Calculations on orthorhombic Mg2PdPt in Cmmm with r²SCAN yield an atomic volume of 15.5 Å³ per atom.
With r2SCAN+rVV10, we obtain for Rb3DyCl6 in P21/c an atomic volume of 33.0 Å³ per atom.
With r2SCAN+rVV10, we obtain for monoclinic BiCeS4Tl2 in P2/m an atomic volume of 27.4 Å³ per atom.
With r²SCAN, we obtain for Cs2NaPu3O12 in R-3m an atomic volume of 18.2 Å³ per atom.
With r²SCAN, we obtain for trigonal Hf2InRh3 in P-3m1 an atomic volume of 16.9 Å³ per atom.
Calculations on tetragonal AgMnO3 in P4/mbm with r2SCAN+U yield an atomic volume of 10.3 Å³ per atom.
With r²SCAN, we obtain for monoclinic NNb6P2 in C2/m an atomic volume of 15.0 Å³ per atom.
Calculations on kappa-phase Hf9Mo4Si with r²SCAN yield an atomic volume of 19.9 Å³ per atom.
With r²SCAN, we obtain for tetragonal CaSr11 in P4/mmm an atomic volume of 55.9 Å³ per atom.
Calculations on monoclinic Ac2O6Os in P21/c with r²SCAN yield an atomic volume of 15.9 Å³ per atom.
Calculations on orthorhombic Se2Te in Cmmm with r2SCAN+rVV10 yield an atomic volume of 30.8 Å³ per atom.
Calculations on tetragonal BaGe2MgZn in I-4m2 with r²SCAN yield an atomic volume of 23.1 Å³ per atom.
Calculations on monoclinic C3W2Yb2 in C2/m with r²SCAN yield an atomic volume of 14.7 Å³ per atom.
With r2SCAN+U, we obtain for BaMn2CmO5 in P4/mmm an atomic volume of 13.5 Å³ per atom.
Calculations on Ag4Te2S in C2/m with r²SCAN yield an atomic volume of 23.3 Å³ per atom.
Calculations on tetragonal Li2PRbSe4 in I-42m with r2SCAN+rVV10 yield an atomic volume of 25.4 Å³ per atom.
With r²SCAN, we obtain for tetragonal AsTaZr in I4/mmm an atomic volume of 18.4 Å³ per atom.
Calculations on trigonal Cl6KRbRh in P312 with r2SCAN+rVV10 yield an atomic volume of 31.5 Å³ per atom.
Calculations on orthorhombic F2HOP in Pbca with r2SCAN+rVV10 yield an atomic volume of 12.8 Å³ per atom.
Calculations on rhombohedral ordered Ba0.2Ca0.8 in R-3m with r²SCAN yield an atomic volume of 47.0 Å³ per atom.
With r²SCAN, we obtain for monoclinic PRh2Sr2 in C2/c an atomic volume of 22.0 Å³ per atom.
With r2SCAN+U, we obtain for orthorhombic CuMnO8Pu2 in Cmmm an atomic volume of 12.0 Å³ per atom.
With r²SCAN, we obtain for tetragonal PdPt14Ru in P4/mmm an atomic volume of 15.2 Å³ per atom.
With r2SCAN+rVV10, we obtain for KAgPuCl6 in P-31c an atomic volume of 30.0 Å³ per atom.
Calculations on monoclinic Al2CoF9 in C2/m with r2SCAN+U yield an atomic volume of 12.3 Å³ per atom.
With r2SCAN+rVV10, we obtain for tetragonal AgBaRhSb2 in P4/nmm an atomic volume of 24.6 Å³ per atom.
Calculations on C5H3AgBrNO3S in C2/c with r2SCAN+rVV10 yield an atomic volume of 12.2 Å³ per atom. In experiments on it, the volume is 12.77 Å³/atom (296 K, diffraction).
With r²SCAN, we obtain for tetragonal Pd5TaZn in P4/mmm an atomic volume of 15.6 Å³ per atom.
With r2SCAN+rVV10, we obtain for orthorhombic BeNaScTe3 in Cmcm an atomic volume of 26.8 Å³ per atom.
With r2SCAN+U, we obtain for monoclinic NiO6PaZn2 in C2/c an atomic volume of 12.2 Å³ per atom.
With r²SCAN, we obtain for tetragonal LaRh2Sb2 in P4/nmm an atomic volume of 21.8 Å³ per atom.
With r2SCAN+U, we obtain for rhombohedral CaNiO8Sc4 in R3m an atomic volume of 12.5 Å³ per atom.